Computed values

At the rev-vdW-DF2 level, La3S6Y (P3m1, #156) shows a calculated minimum direct band gap of 2.241 eV. According to TM, ZnCd3Te4 (P3m1) has a harmonic mean of the directional hole effective masses of 0.239 m_e. According to r²SCAN+D3(BJ), MgSb2O6 (C2/m) has a calculated bandgap energy of 2.14 eV. As measured, MgSb2O6 (P42/mnm) has an optical gap of 4.05 eV (the middle of three measurements from 3.86 to 4.3 eV, at an unstated temperature). According to r²SCAN+SOC, In3S2 (R-3m, #166) has an average DOS within approximately ±0.2 eV of the Fermi level of 0.158 states/eV per atom. According to DFT (r2SCAN), Co2CuNb3 (P-3m1, #164) (+1% uniaxial strain along [11-20]) has an average DOS within approximately ±0.2 eV of the Fermi level of 0.821 states/eV per atom, a strain energy of 0.920 meV per atom and a uniaxial stress (+ tensile, − compressive) of 1.992 GPa. At the DFT (LDA) level, NaPRb2 (P6_3/mmc, #194) (-1.5% biaxial strain in the (0001) plane) shows a lowest zone-centre optic mode frequency (negative when imaginary) of 53.28 cm^-1. At the DFT (LDA) level, CoTeI (Pmmn) shows a V/N of 25.1 Å³ per atom. According to DD-PBE0, GeIrTa (F-43m, #216) (+2.4% biaxial strain in the (110) plane, other dimensions held) has a calculated bandgap energy of 1.17 eV. Measurements on unstrained GeIrTa (cubic half-Heusler (LiAlSi-type), F-43m) find a band gap of 1.64 eV (ceramic, 300 K, UV-vis diffuse reflectance). According to AM05, AsGeNa (P6_3mc, #186) (remark: doubtful: the gap is so narrow that the bands may be inverted) has a harmonic mean of the directional hole effective masses of 0.366 m_e. According to hybrid DFT (HSE06), AsBiLu2 (R-3m, #166) (remark: without LO-TO splitting) has a maximum zone-center phonon frequency (no LO-TO splitting) of 165 cm^-1. At the DFT (LDA) level, ordered In0.25Ga0.75P0.25Sb0.75 (Pmm2, #25) shows a formation energy of -0.14 eV/atom. At the DFT (r2SCAN) level, A15 Fe (+1.2% biaxial strain in the (001) plane) shows a ρ_calc of 7.590 g/cc, a ⟨dNN⟩ of 2.365 Å, a shortest Fe–neighbor distance in the first coordination shell of 2.277 Å, a maximum first-shell Fe–neighbour separation r_max of 2.829 Å and a strain perpendicular to the (001) plane of -0.523 %. Experiment gives unstrained Fe (cubic) a density of 7.87 g/cm³. According to revTPSS, Al3Mo2Ru (P6_3/mmc, #194) has an average DOS within approximately ±0.4 eV of the Fermi level of 0.545 states/eV per atom. According to DFT (r2SCAN), Ba2NbO6Sn (Fm-3m, #225) (on the lattice of Ba2SnBiO6) has an average DOS within approximately ±0.2 eV of the Fermi level of 0.177 states/eV per atom. At the PBEsol+D4 level, MgSe (P4_2/mnm, #136) (+1.6% biaxial strain in the (100) plane) shows a calculated minimum direct band gap of 2.377 eV. Experimentally, unstrained MgSe (zinc blende, F-43m) has a band gap of 4.05 eV (300 K). According to DFT (r2SCAN), TlCdBiCl6 (P312) has a V/N of 32.3 Å³ per atom.